Pt4SmBa [F-43m] by DFT-PBEsol => net magnetic moment μ 0.97 Bohr magnetons per atom
GdAg2In [Fm-3m] by HISS => net magnetic moment μ 1.81 Bohr magnetons per atom
Pt4Ce3Ge2Si2 [Immm], at 1.5 GPa by DFT-PBEsol => net magnetic moment μ 0.04 Bohr magnetons per atom
Al6Cu3Ni2Co [Pm], +4.5% biaxial strain in the (001) plane by BLYP => net magnetic moment μ 0.00 Bohr magnetons per atom
MnNi6Zn [P-6m2], -3.6% uniaxial strain along [1-100], other dimensions held by DFT-r2SCAN => net magnetic moment μ 0.86 Bohr magnetons per atom
SnAgMn2S4 [I-4] by DFT (LDA) => net magnetic moment μ 0.00 Bohr magnetons per atom
Pd2CoMn [C2/m], on the lattice of MnCoNi2 by DFT-PBEsol (remark: doubtful) => net magnetic moment μ 0.07 Bohr magnetons per atom
CrInFCl2 [P4/mmm], spins up-up-down by DFT-HSE06 => net magnetic moment μ 0.27 Bohr magnetons per atom
La6FeBi2 [P-62m] by optB86b-vdW+U+SOC => net magnetic moment μ 0.05 Bohr magnetons per atom
GaCoLuO4 [Cm], at 3 GPa by DFT-HSE06 => net magnetic moment μ 0.00 Bohr magnetons per atom
beta-manganese dioxide, -0.75% biaxial strain in the (001) plane by HISS => net magnetic moment μ 0.00 Bohr magnetons per atom
Fe5Ni6Al [Immm] by BLYP => net magnetic moment μ 1.26 Bohr magnetons per atom
SnCo2Fe [P4/mmm] by DFT (LDA) (remark: doubtful: it relaxed to a cell whose proportions differ from the given one's by over 8%) => net magnetic moment μ 1.05 Bohr magnetons per atom [experimental value: SnCo2Fe (Fm-3m): saturation moment per atom = 1.295 μB (film, 5 K, magnetometry)]
CdCoSe2 [P-4m2] by rVV10 (remark: not the ground state) => net magnetic moment μ 0.73 Bohr magnetons per atom
SnCoFeCuGe [Pmma], spins up-up-down-down by DFT-PBEsol => net magnetic moment μ 0.00 Bohr magnetons per atom
Ca2RuCuO6 [R3], on the lattice of Ca2RuAgO6 by DFT-PBEsol => net magnetic moment μ 0.10 Bohr magnetons per atom
Mn4NiC2As [P-6m2], +0.8% biaxial strain in the (11-20) plane by DFT-PBEsol => net magnetic moment μ 1.04 Bohr magnetons per atom
FeNi2Ga [Fm-3m], spins up-up-down-down by mTASK => net magnetic moment μ 0.00 Bohr magnetons per atom [experimental value: FeNi2Ga (orthorhombic martensite): saturation moment per atom = 0.792 μB (5 K)]
AlB2-type chromium diboride, +2% biaxial strain in the (0001) plane by BLYP+SOC => net magnetic moment μ 0.17 Bohr magnetons per atom
GaCo2PtSc4 [R-3m] by DFT-r2SCAN => net magnetic moment μ 0.20 Bohr magnetons per atom
Ga6Zn6Mn [C2/m] by v2-sregTM => net magnetic moment μ 0.21 Bohr magnetons per atom
In3Cu12Fe [P4/mmm] by HSE12s (remark: doubtful: the run may have ended in a false, metastable or unconverged electronic or spin state) => net magnetic moment μ 0.19 Bohr magnetons per atom
CuAg3Co3 [Cm] by DFT-HSE06 => net magnetic moment μ 0.89 Bohr magnetons per atom
Al3CoRh2 [P4/mmm] by DFT-r2SCAN => net magnetic moment μ 0.08 Bohr magnetons per atom
Co4RhNb [F-43m], spins tetrahedral by DFT-PBEsol => net magnetic moment μ 0.00 Bohr magnetons per atom
ferrous metasilicate [Pmma] by r2SCAN+rVV10 => net magnetic moment μ 0.80 Bohr magnetons per atom
NiCo2Fe9Mn3 [Cm] by DFT-PBEsol (remark: doubtful) => net magnetic moment μ 0.13 Bohr magnetons per atom
MnK2CsSe4 [I-42m] by RS-DDH => net magnetic moment μ 0.25 Bohr magnetons per atom
TaFeLaBaO6 [I-4] by MS2 => net magnetic moment μ 0.40 Bohr magnetons per atom
CrNb3N4 [R-3m] by DFT (LDA) (remark: doubtful) => net magnetic moment μ 0.23 Bohr magnetons per atom
PtNiRh6 [Cmmm] by DFT-r2SCAN => net magnetic moment μ 0.31 Bohr magnetons per atom
IrCs2Cl4IBr [I4mm] by vdW-DF-C09 => net magnetic moment μ 0.10 Bohr magnetons per atom